Computed values

## ScSe4 (P4/mcc)
HSE12s results
computed band gap Eg: 0.00 eV

## RuCo₃Ag (R3m)
LDA results
computed band gap Eg: 0.00 eV

## C2N2O6Se2 (C2/c)
LDA results
remark: doubtful
orientationally averaged effective hole mass (harmonic average): 4.963 mₑ

## Fe₉Mo₃Co₂ (Amm2), at p = 10 GPa
PBEsol results
electronic DOS in a window of about ±0.4 eV centered on the Fermi energy: 1.086 states/eV per atom
spin polarisation near the Fermi level: -17.20 %
maximum local spin moment: 2.362 Bohr magnetons

## Sn₃Te (P4/mmm)
rMS-RPBEl results
remark: doubtful
electronic DOS in a window of about ±0.2 eV centered on the Fermi energy: 0.506 states/eV per atom
avg. Fermi velocity vF: 7.702 10⁵ m/s

## ordered Sn₀.₅Ge₀.₅S₀.₅Te₀.₅ (Pm)
r2SCAN+rVV10 results
CBM effective mass: 0.30 mₑ

## UAsTe (I4/mmm)
SevenNet-l3i5 (machine-learned potential) results
V/N: 24.9 Å3/atom
lab value: volume = 24.79 Å³/atom (diffraction)

## ordered Cs₀.₂₅Li₀.₇₅TaO₃ (Im3̄)
PBEsol results
V/N: 11.5 Å3/atom

## Nb₃Co₄Al (P4/mmm)
PBEsol results
V/N: 13.0 Å3/atom

## YRh₂GaSi (P4/nmm)
r²SCAN results
elastic stiffness constant C33: 194.9 GPa
elastic stiffness constant C44: 50.86 GPa
ν_VRH: 0.371
longitudinal wave speed cL in a polycrystal: 5.277 km s⁻¹
polycrystalline transverse sound velocity: 2.390 km s⁻¹
Debye temperature from elastic wave velocities: 312.5 K

## TiAg₂Al₅ (I4/mmm), with the lattice vectors of TiCo₂Al₅
PBEsol results
computed band gap Eg: 0.00 eV

## HgO (R3m)
r²SCAN results
mass density: 10.23 g/cm^3
average nearest-neighbor distance ⟨dNN⟩: 2.232 angstrom
lattice parameter a: 3.808 angstrom
cell parameter along the c axis: 25.19 angstrom
avg. NN distance at the Hg site (4 neighbors): 2.278 angstrom
lab value: HgO (montroydite, Pnma): density = 11.21 g/cm³ (298 K, X-ray density)